Simulation summary

| compound | symmetry | system | theory | remark | result | observed |
|---|---|---|---|---|---|---|
| Mg₂LaNbN₄ | Pmn2₁ | Ba_{La}, substitution level 1/4 | DD-RSH-CAM | - | calculated maximum gap around the Fermi energy 2.562 eV; calculated energy separation between the highest filled and lowest empty states 0.879 eV; net spin magnetization integrated over the cell 1 μ_B; maximum local spin moment 0.322 μ_B | - |
| FrPbF3 | R3c | neutral Fr vacancy, 30-atom cell | TASK | doubtful: the moment doesn't fit the electron count, so bands are partly filled on this k-mesh | calculated maximum gap around the Fermi energy 4.449 eV; calculated energy separation between the highest filled and lowest empty states 0.000 eV | - |
| Cd₂HgSe₂Te | Cm | - | HSE06 hybrid DFT | - | calculated maximum gap around the Fermi energy 0.766 eV; calculated energy separation between the highest filled and lowest empty states 0.766 eV | - |
| La3YO6 | P-6m2 | neutral Y-on-La antisite (site 2 of 3), 30-atom cell | RS-DDH | - | calculated maximum gap around the Fermi energy 4.016 eV; calculated energy separation between the highest filled and lowest empty states 4.016 eV | - |
| In₂AlN₃ | P3m1 | V_{N}⁰ (site 2 of 6), 36 atoms/cell | r2SCAN meta-GGA | doubtful: the moment doesn't fit the electron count, so bands are partly filled on this k-mesh | calculated maximum gap around the Fermi energy 0.944 eV; calculated energy separation between the highest filled and lowest empty states 0.000 eV | - |
| KRhSe₂ | R3̄m | - | MS2 | - | calculated maximum gap around the Fermi energy 1.307 eV; calculated energy separation between the highest filled and lowest empty states 1.307 eV | - |
| hexagonal CdTe | - | Hg_{Cd}, substitution level 1/18 | r2SCAN meta-GGA | - | calculated maximum gap around the Fermi energy 1.092 eV; calculated energy separation between the highest filled and lowest empty states 1.092 eV | CdTe (P63mc): band gap = 1.47 eV (film, UV-Vis absorption) |
| Sc₄In₃AlN₈ | Pmm2 | - | DFT (PBEsol) | - | calculated maximum gap around the Fermi energy 0.275 eV; calculated energy separation between the highest filled and lowest empty states 0.275 eV | - |